{"compound": "Sr2SeI2", "space_group": "P-3m1", "method": "r2SCAN+D3(BJ)", "theoretical E_g [eV]": 3.30}
{"compound": "BeSe", "space_group": "P4/nmm", "system": "uniaxial [100] strain of +0.5%", "method": "GFN1-xTB (tight binding)", "V/N [Å³/atom]": 19.4}
{"compound": "Ca2PAt", "space_group": "R-3m", "method": "r2SCAN+D3(BJ)", "average high-frequency dielectric constant": 5.750, "static refractive index n(0) averaged over directions": 2.398, "optical birefringence (extraordinary minus ordinary)": -0.041}
{"compound": "CsIrS2", "space_group": "R-3m", "method": "SevenNet-l3i5 (machine-learned potential)", "V/N [Å³/atom]": 23.1}
{"compound": "antiperovskite Ca3SnO", "space_group": "Pm-3m", "experiment": "volume 22.59 Å³/atom (diffraction)", "method": "r2SCAN0", "V/N [Å³/atom]": 22.3}
{"compound": "LaAlS2", "space_group": "P21/m", "method": "HSE06", "theoretical E_g [eV]": 1.34}
{"compound": "Cs3RbCu2AsP", "space_group": "Pm", "method": "r2SCAN+D3(BJ)", "remark": "doubtful: it includes the strain energy of another functional's geometry", "formation energy [eV/atom]": -0.40}
{"compound": "rhombohedral Al4C3", "experiment": "band gap 3.0 eV (approximate value)", "method": "PBEsol", "theoretical E_g [eV]": 1.21}
{"compound": "Nb5VAl2", "space_group": "I4/mmm", "method": "r²SCAN", "D_calc [g/cm³]": 7.007, "mean nearest-neighbor separation [Å]": 2.794, "lattice parameter a [Å]": 4.726, "unit-cell parameter c [Å]": 12.09, "average distance d_avg from V to the 8 nearest atoms [Å]": 2.787, "average distance d_avg from Nb to the 8 nearest atoms [Å]": 2.801}
{"compound": "Cd2SiO4", "space_group": "Pbam", "method": "HSE06", "D_calc [g/cm³]": 7.000, "mean nearest-neighbor separation [Å]": 1.933, "lattice parameter a [Å]": 5.411, "unit-cell edge length b [Å]": 9.561, "unit-cell parameter c [Å]": 2.906, "average distance d_avg from Si to the 6 nearest atoms [Å]": 1.839}
{"compound": "RhAsS", "space_group": "P213", "method": "r²SCAN", "V/N [Å³/atom]": 16.3}
{"compound": "MgHgSi2P4", "space_group": "I-4", "method": "MN15-L", "electron band mass [m_0]": 0.48}
{"compound": "double perovskite Sr2AlTaO6", "space_group": "Fm-3m", "system": "uniaxial [001] strain of +2.4%", "method": "BEEF-vdW", "remark": "without LO-TO splitting", "highest optical phonon frequency at Γ [cm⁻¹]": 821}
{"compound": "TiReSi", "space_group": "P-62m", "method": "PBEsol", "V/N [Å³/atom]": 14.1}
{"compound": "TiCo2Al2", "space_group": "I4/mmm", "system": "pressurized to 6 GPa", "method": "PBEsol", "theoretical E_g [eV]": 0.00}
{"compound": "CsKIn2O2", "space_group": "Cm", "method": "MACE-MPA-0 (machine-learned potential)", "bulk modulus [GPa]": 14}
{"compound": "HfTaTi2N4", "space_group": "I4/mmm", "method": "N12", "V/N [Å³/atom]": 10.0}
{"compound": "Cs6AgAuO2", "space_group": "P-6m2", "method": "r2SCAN50", "V/N [Å³/atom]": 40.2}
{"compound": "MgTe", "space_group": "F-43m", "experiment": "MgTe (phase not stated): zone-centre TO phonon 235 cm⁻¹ (300 K, Raman spectroscopy)", "method": "PBEsol", "remark": "without LO-TO splitting", "highest optical phonon frequency at Γ [cm⁻¹]": 238}
{"compound": "Na2MgZrS4", "space_group": "P2/m", "method": "DSH", "theoretical E_g [eV]": 2.61}
{"compound": "Tl2PdHgI6", "space_group": "C2/m", "method": "PBEsol", "electron band mass [m_0]": 1.03}
{"compound": "SnCd4Se2Te3", "space_group": "R3m", "method": "PBEsol", "V/N [Å³/atom]": 25.7}
{"compound": "HfTaNbC3", "space_group": "I4mm", "method": "r²SCAN", "lattice parameter a [Å]": 3.200, "unit-cell parameter c [Å]": 13.55, "D_calc [g/cm³]": 11.69, "mean nearest-neighbor separation [Å]": 2.236}
{"compound": "Sc2HfAu", "space_group": "P4/mmm", "system": "in the unit cell of Sc2HfCu", "method": "WC", "mean density of states in a window of roughly ±0.2 eV centred on E_F [states/eV per atom]": 0.973, "⟨v_F⟩ [10⁵ m/s]": 3.102}
{"compound": "Mg2CuAlSe4", "space_group": "I-42m", "system": "biaxially strained by +3% in the (100) plane", "method": "r²SCAN", "V/N [Å³/atom]": 24.3}
{"compound": "MnFe2ZnN", "space_group": "P4/mmm", "system": "biaxially strained by +1% in the (110) plane", "method": "PBEsol", "lowest zone-center optical phonon frequency (negative if imaginary) [cm⁻¹]": 159.3}
{"compound": "LuGeTe3", "space_group": "P-31m", "method": "rVV10", "electron band mass [m_0]": 0.32}
{"compound": "TaAlB", "space_group": "Cmcm", "method": "SG4", "theoretical E_g [eV]": 0.00}
{"compound": "Cs2GeP2", "space_group": "Ibam", "system": "-3.6% biaxial strain in the (100) plane", "method": "PBEsol", "theoretical E_g [eV]": 1.03}
{"compound": "SrCu2Al3", "space_group": "P6/mmm", "method": "PBEsol", "formation energy [eV/atom]": -0.30}
{"compound": "LiO", "space_group": "P42/mnm", "experiment": "LiO (P63/mmc): volume 8.47 Å³/atom (diffraction)", "method": "HSE06", "V/N [Å³/atom]": 9.7}
{"compound": "MgGe4O9", "space_group": "C2", "method": "r2SCAN+rVV10", "V/N [Å³/atom]": 11.4}